Compound  Symmetry  System  Functional  Remark  Electron affinity [eV]  lab value
HfPtS₄  P2/m, monoclinic  nanosheet, 1-layer  PBE+D3(BJ)  doubtful: the cell's symmetry or starting geometry may have kept it from a lower structure  5.18  -
ordered In₀.₅Al₀.₅As₀.₅Sb₀.₅  R3m, rhombohedral  (112̄0) facet, 4.3 Å thin film  DFT-PBEsol  -  3.70  -
2H-SnS2  P-3m1  sheet, 1 layer  HSE06@PBE  -  4.95  SnS2 (P-3m1): electron affinity 4.2 eV
B1 LiCl  -  (110) facet, 10.7 Å thin film  PBE+D3(BJ)  -  1.56  -
Ga₂NAs  -  (112̄0) surface slab, roughly 7 angstroms thick, using the ordered phase's crystallographic axes, outermost arsenic atoms replaced by antimony  DFT-HSE06  -  3.86  -
SnO2  P3221  (0001) surface, 6.4 Å film  DFT (LDA)  -  6.48  SnO2 (P42/mnm): electron affinity 4.8 eV
BiSbSeTe₂  R3m, rhombohedral  nanosheet, thickness of 2 layers  PBE+D3(BJ)  doubtful  4.56  -
La₂GeBr₂  R3̄m, rhombohedral  nanosheet, thickness of 3 layers  BLYP+D3  -  3.93  -
orthorhombic NaBF₄  -  (001) facet, 13.8 Å thin film  DFT-r2SCAN  -  0.86  -
GeBiSbTe₄  R3m, rhombohedral  nanosheet, 1-layer  rev-vdW-DF2  -  4.36  -
zinc blende GaP  F4̄3m, cubic  (110) facet, 5.8 Å thin film  HSE06@PBE  -  4.81  electron affinity 3.74 eV ((110) face, photoemission ionisation energy less the band gap)
ordered InTe₀.₅Se₀.₅  P6₃mc, hexagonal  nanosheet, 1-layer  rev-vdW-DF2  doubtful  4.46  -
Hg₃Zn₂CdS₃Se₃  P31m, trigonal  (101̄0) facet, 12.4 Å thin film  DFT (LDA)  -  4.58  -
InGaAlAs3  Imm2  (010) surface, 8.2 Å film  PBE+rVV10L  -  4.06  -
Ga2AlNP2  Imm2  (100) surface, 3.6 Å film  DFT-PBE  -  4.15  -
chalcopyrite CuInSe₂  I4̄2d, tetragonal  (110) facet, 6.2 Å thin film  DFT-PBE  -  4.33  CuInSe2 (I-42d): electron affinity 4.58 eV